[PET-OMat-S (machine-learned potential)] HfGeSi4N8 (space group P1, No. 1): volume = 11 Å³/atom
[PET-MAD-S 1.6 (machine-learned potential)] Si3Ge5 (space group P-43m, No. 215): volume = 22 Å³/atom
[GGA-PBE] Ba2TiNbO6 (space group P4/mmm): volume = 14 Å³/atom
[GGA-PBEsol] GeSi3 (space group Fmm2): volume = 22 Å³/atom
[MACE-MPA-0 (machine-learned potential)] Nb3TaO10 (space group P1, No. 1): volume = 13 Å³/atom
[SevenNet-0 (machine-learned potential)] Sn2Mg2SiGeO10 (space group Cm, No. 8): volume = 12 Å³/atom
[PBE+D3(BJ)] PtSeTe (space group P3m1, No. 156): volume = 22 Å³/atom
[PBE+D3(BJ)] HfSTe (space group P3m1): volume = 25 Å³/atom
[GGA-PBE] clinopyroxene MgGeO3 (space group C2/c): volume = 11 Å³/atom [measured: volume 10.88 Å³/atom (293 K, diffraction)]
[GGA-PBE] Nb3CN2 (space group P-6m2, No. 187): volume = 11 Å³/atom
[PET-OMat-S (machine-learned potential)] Al5Ni2 (space group R-3m, No. 166): volume = 14 Å³/atom
[GGA-PBE] Nb2TaN3 (space group P-62m, No. 189): volume = 11 Å³/atom
[r²SCAN] ZnCd3TeSe2S (space group Cm): volume = 28 Å³/atom
[PET-OMat-S (machine-learned potential)] NbTa3Bi2Ge4Sb2 (space group I4mm, No. 107): volume = 20 Å³/atom
[vdW-DF-cx] willemite-II Si3N4 (space group I-43d): volume = 10 Å³/atom [measured: Si3N4 (P63/m): volume 10.42 Å³/atom (diffraction)]
[r²SCAN] Ga5AlAs4Sb2 (space group P1, No. 1): volume = 25 Å³/atom
[AM05] Zn17Lu2 (space group R-3m, No. 166): volume = 14 Å³/atom [measured: volume 15.85 Å³/atom (diffraction)]
[GGA-PBEsol] Sn8AuPd (space group C222, No. 21): volume = 24 Å³/atom
[GGA-PBEsol] HfZr7C3N5 (space group Cm): volume = 12 Å³/atom
[GGA-PBE] Al2GaInS6 (space group R3, No. 146): volume = 19 Å³/atom
[PET-OMat-S (machine-learned potential)] Ga4SbAs3 (space group P-43m): volume = 25 Å³/atom
[PET-OMat-S (machine-learned potential)] Al2AsP (space group P-4m2, No. 115): volume = 22 Å³/atom
[r²SCAN] Li2BrCl (space group P4/mmm): volume = 19 Å³/atom
[PET-OMAD-S (machine-learned potential)] GaAl2In2Sb5 (space group Cm): volume = 31 Å³/atom
[SevenNet-0 (machine-learned potential)] B2PSb (space group P3m1, No. 156): volume = 15 Å³/atom
[MACE-MPA-0+D3(BJ) (machine-learned potential)] Bi3SbTe6 (space group Cm, No. 8): volume = 33 Å³/atom
[PET-MAD-S 1.6 (machine-learned potential)] Ga4In4Sb7As (space group Pm, No. 6): volume = 31 Å³/atom
[WC] zinc blende gallium antimonide (space group F-43m, No. 216): volume = 29 Å³/atom
[r2SCAN+D3(BJ)-ATM] NbCl4 (niobium tetrachloride) (space group C2/m, No. 12): volume = 25 Å³/atom [measured: volume 24.57 Å³/atom (diffraction)]
[MACE-MPA-0 (machine-learned potential)] SiGe (space group Pnma, No. 62): volume = 22 Å³/atom
[GGA-PBEsol] GeSiO4 (space group Pmn21, No. 31): volume = 9 Å³/atom
[PET-OMat-S (machine-learned potential)] NiCo5Fe4Ru2 (space group I4/mmm, No. 139): volume = 12 Å³/atom